{"compound": "K5AgS3", "space_group": "#189", "system": "+1.5% biaxial strain in the (0001) plane", "method": "MACE-MPA-0 (machine-learned potential)", "strain energy [meV per atom]": 2.588, "average in-plane stress (σ_xx + σ_yy)/2 (tensile > 0) [GPa]": 0.791}
{"compound": "Fe2PtNi", "space_group": "#10", "system": "+3% uniaxial strain along [010], other dimensions held", "method": "LDA", "mean density of states in a window of roughly ±0.2 eV centred on E_F [states/eV per atom]": 1.005, "electron spin polarization in an energy window around E_F [%]": -55.62, "largest on-site spin moment [Bohr magnetons]": 2.791}
{"compound": "Ti2TaNbN4", "space_group": "Pmm2", "method": "optB88-vdW", "heat of formation [eV/atom]": -1.65}
{"compound": "tetragonal zircon BVO", "space_group": "#141", "system": "+1.2% uniaxial strain along [110]", "method": "LDA", "calculated E_g (direct) [eV]": 2.465}
{"compound": "CoAg2Al2", "space_group": "#166", "system": "spins alternating (0001) planes", "method": "PBE", "mean density of states in a window of roughly ±0.4 eV centred on E_F [states/eV per atom]": 0.531, "largest on-site spin moment [Bohr magnetons]": 0.631, "energy relative to the ferromagnetically initialized state [meV per Co atom]": 6.35}
{"compound": "InBAsSb", "space_group": "#25", "method": "PET-OMat-S (machine-learned potential)", "remark": "doubtful: it relaxed to a cell whose proportions differ from the given one's by over 8%; without LO-TO splitting", "highest Γ-point phonon frequency [cm-1]": 570}
{"compound": "Sr2TiMoO6", "space_group": "I4/m", "system": "-3% uniaxial strain along [100]", "method": "PBE", "volume per atom [Å^3/atom]": 12.4}
{"compound": "hexagonal GeSb2Te4", "space_group": "R-3m", "experiment": "GeSb2Te4 (alloy, R-3m): highest zone-centre phonon 172.5 cm⁻¹ (film, Raman scattering at 633 nm)", "method": "LDA", "remark": "without LO-TO splitting", "highest Γ-point phonon frequency [cm-1]": 170}